DFT results

When monoclinic intermetallic La2Pd2ZnSn (Pc) (+2.4% equibiaxial strain in (100)) is calculated with RPBE, the mean density of states in a window of roughly ±0.4 eV centred on E_F is 0.651 states/eV per atom. When trigonal ordered In0.5Ga0.5As (P3m1) is calculated with PBE0, the theoretical bandgap energy is 1.06 eV. Measurements on In0.5Ga0.5As (alloy, F-43m) find a band gap of 0.72 eV (polycrystal, 300 K, direct, n = 5e16 to 2.5e18 cm-3, photoconductivity). When GaAs (gallium arsenide) is calculated with DFT-PBE, the isotropic shear modulus μ (Hill approximation) is 40.52 GPa, the Young's modulus E in the Hill approximation is 99.41 GPa, the C11 is 99.04 GPa, the C12 is 41.39 GPa, the C44 is 50.91 GPa and the Poisson's ratio ν_H in the Hill approximation is 0.227. When it is measured, the shear modulus is 46.6 GPa, the Young's modulus is 117 GPa, the C11 is 118.8 GPa (single crystal, 300 K), the C12 is 53.8 GPa (cubic, single crystal), the C44 is 59.44 GPa (β-ZnS type, single crystal, 298 K) and the Poisson's ratio is 0.24. When orthorhombic ordered Hf0.5Zr0.5O2 (Pban) (+2% equibiaxial strain in (100)) is calculated with PET-OMAD-S (machine-learned potential), the E_strained − E_unstrained is 10.37 meV/atom and the mean biaxial stress (tension positive) is 7.200 GPa. We ran DFT-PBE on Nd2Hf2O7 (Fd-3m) and found that its magnetization M is 0.55 μB/atom. When B2 MgAg (Pm-3m) (-1.5% uniaxial strain along [110]) is calculated with EAM (force field), the atomic volume is 19.7 Å³ per atom. Measurements on unstrained MgAg (Pm-3m) find a volume of 18.16 Å³/atom (diffraction). When orthorhombic Cs2AgAuI3Cl3 (Amm2) (Amm2 configuration, 67% heteroatomic pairs) is calculated with DFT-r2SCAN, the CBM effective mass is 0.53 m₀. When HfZr3C3N (R3m) (+1.6% biaxial strain in the (0001) plane) is calculated with DFT-r2SCAN, the a-axis lattice constant is 3.354 Å, the c is 32.02 Å, the ρ_calc is 8.022 g/cm^3, the mean nearest-neighbor separation is 2.325 Å, the minimum distance from N to its nearest neighbors is 2.371 Å and the maximum distance from N to its first-shell neighbors is 2.375 Å.